crystal  space group  case  experimental value  method  remark  computed energy band gap [eV]
BaSF  No. 12  (100) facet, 11.7 Å film  bulk BaSF (C2/m): band gap 2.7 eV (optical reflectance)  vdW-DF3-opt1  -  1.95
Fe₃Co₂Pt₄Ni  No. 25  (110) facet, 6.4 Å film  -  HSE12s  -  0.00
SrZn2GeSi  I4mm  (100) surface, 8.7 Å film  -  HSE  -  0.00
B₄P₂AsSb  No. 160  -  -  HSE  -  0.94
MgZr  P4/nmm  (101) surface, 8.7 Å film  -  rev-vdW-DF2  -  0.00
CdSn₃Se₄  No. 166  (101̄0) facet, 4.8 Å film  -  HSE  -  0.80
PtSnNb2S8  Pm  -  -  HSEsol  -  0.00
InGa₂Te₂Se  No. 8  -  -  r²SCAN+D3(BJ)  -  1.22
NbSe₂Cl₂  No. 2  -  -  HSE12s  -  1.94
Hf4MoGe3  I4/mcm  (101) surface, 7.0 Å film  -  r²SCAN  -  0.00
Ba₂Cu₂Cd₂S₅  No. 12  -  band gap 2.21 eV (UV-vis diffuse reflectance)  BEEF-vdW  -  1.21
In₃GaAl₂As₂P₄  No. 8  -  -  evGW0@r²SCAN  -  2.10
Sc₂Ag₂SnS₆  No. 12  -  -  HSEsol  -  1.44
WTi₂VC₄  No. 12  (010) facet, 7.5 Å film  -  HSEsol  -  0.00
TiSnS2Se2  Imm2  (110) surface, 10.2 Å film  -  HSE  -  1.16
Pu₂Zn₃Pd  No. 166  -  -  LDA  not the ground state  0.00
CsSrSbBr₆  No. 149  (112̄0) facet, 11.4 Å film  -  HSE12  doubtful: the cells may differ in a second way, such as a distortion that only some of them made, so their differences needn't come from the stated change  3.67
Ra₂TeH₂  -  film with its surfaces parallel to the (101) planes, about 8 Å thick (on the ordered crystal's own axes)  -  HSE12s  -  2.17
ScInAl  -  film with its surfaces parallel to the (112̄0) planes, about 14 Å thick  -  HSE  -  0.00
Ca₄Pt₃  No. 166  (101̄1) facet, 8.3 Å film  -  HSE  -  0.00
1T-HfTe2  P-3m1  -  -  rev-vdW-DF2  -  0.00
BaCuBi  No. 187  -  -  v2-sregTM  -  0.00
Nb3Rh7  C2/m  (100) surface, 6.9 Å film  -  LDA  -  0.00
Ba₄Mg₅Y  No. 123  (110) facet, 11.6 Å film  -  r²SCAN  -  0.00